Computed values

InVTe3 (C2/c, No. 15) by r2SCAN+rVV10 -> average volume per atom 30.0 Å3/atom
Na2CrReO6 (P21/c) by r2SCAN+U -> ρ 5.93 g/cm3, energy above the convex hull of competing phases 57 meV per atom
HfCO4 (P-1) by r2SCAN+rVV10 -> average volume per atom 13.0 Å3/atom
In3WO6 (P2/c, No. 13) by DFT (r2SCAN) -> average volume per atom 12.9 Å3/atom
HfZrCo4Si2 (P2_1/m, No. 11), without spin polarization by DFT (r2SCAN) -> E_form -0.52 eV/atom
α-quartz SiO2 (P3_221, No. 154) by DFT (r2SCAN) -> average volume per atom 12.7 Å3/atom; vs experiment: volume 12.58 Å³/atom (diffraction)
NiSnO3 (R3c, No. 161) by r2SCAN+U -> site magnetic moment (max.) 1.68 μB, net magnetization 0.00 T, FM stabilisation energy against the most favourable competing order -17.3 meV per magnetic atom
Ti3O5 (Cmc2_1, No. 36) by r2SCAN+U -> spin-spiral energy gain over the lowest collinear state 0.0 meV per magnetic atom, spin-spiral rotation angle per unit length 0 ° per nm, deviation from collinearity of the nearest mutually rotated spins in the spin spiral 0.00 degrees
Y2Ge (R-3, No. 148) by DFT (r2SCAN) -> average volume per atom 26.1 Å3/atom
LiCrTe2 (Fd-3m) by r2SCAN+rVV10 -> total magnetic moment per atom 0.75 μB per atom
Hf2Ta4Co6Si (R-3m, No. 166) by DFT (r2SCAN) -> total magnetic moment per atom 0.00 μB per atom
TiGe3 (P21/m) by DFT (r2SCAN) -> average volume per atom 19.4 Å3/atom
(11-23)-oriented Ca2Fe6O11 surface (R-3m, No. 166) by DFT (r2SCAN) (remark: may be polar) -> E_surf 1.01 J m⁻²
Lu3RhO6 (Ia-3) by r2SCAN+rVV10 -> E_form -3.09 eV/atom
Al3NbO6 (P1) by DFT (r2SCAN) -> E_form -3.07 eV/atom
YCoTiI7 (P-1, No. 2) by r2SCAN+U+rVV10 (remark: the magnetic order is undecided) -> site magnetic moment (max.) 2.19 μB, net magnetization 0.03 T, FM stabilisation energy against the most favourable competing order -50 meV per magnetic atom
Ta2MoC2 (P4mm) by DFT (r2SCAN) -> total magnetic moment per atom 0.00 μB per atom
TiV2O4 (P63mc) by r2SCAN+U -> compression modulus 151 GPa
SiO(NO3)2 (P2_1, No. 4) by r2SCAN+rVV10 -> calculated minimum vertical gap between the valence and conduction bands 4.63 eV
CuFeVO5 (Pnma, No. 62) by DFT (r2SCAN) -> ρ 4.31 g/cm3, energy above the convex hull of competing phases 16 meV per atom, cohesive energy Ec 5.24 eV/atom
Si2Bi2Se (P-1, No. 2) by r2SCAN+rVV10 -> E_form -0.08 eV/atom
Ni9Ge (P4/m), (100) surface by DFT-PBEsol -> E_surf 2.40 J m⁻²
CaCu2O2 (I41/amd) by r2SCAN+U+rVV10 -> total magnetic moment per atom 0.00 μB per atom
Hf3WN6 (Ia-3) by r2SCANh -> calculated minimum vertical gap between the valence and conduction bands 1.95 eV, calculated band gap in the presence of spin-orbit coupling 1.86 eV, ρ 10.98 g/cm3, energy above the convex hull of competing phases 48 meV per atom
GaSe (Iba2, No. 45) by r2SCAN+rVV10 -> calculated E_gap 1.94 eV; vs experiment: GaSe (hexagonal): band gap 2.03 eV (298 K)
Ag5S3 (Cmcm, No. 63) by r2SCAN+rVV10 -> E_form -0.08 eV/atom
CoMnF6 (P-1, No. 2) by r2SCAN+U -> E_form -2.47 eV/atom
Cr2GeO6 (P42/mnm) by r2SCAN+U -> ρ 5.33 g/cm3, energy above the convex hull of competing phases 31 meV per atom, DOS(EF) 0.13 per eV per atom
Mn3RuGaSb5 (C2/m) by r2SCAN+rVV10 (remark: the magnetic order is undecided) -> total magnetic moment per atom 1.04 μB per atom
LiCa2Cu4FeO8 (P-4m2, No. 115) by r2SCAN+U -> total magnetic moment per atom 0.00 μB per atom
MgNb2N4 (Fd-3m, No. 227) by DFT (r2SCAN) -> ρ 5.19 g/cm3, energy above the convex hull of competing phases 82 meV per atom, cohesive energy Ec 5.92 eV/atom
Ni2NbSi (Pmn21), no spin by DFT (r2SCAN) -> ρ 7.84 g/cm3, cohesive energy Ec 5.63 eV/atom, DOS(EF) 0.725 per eV per atom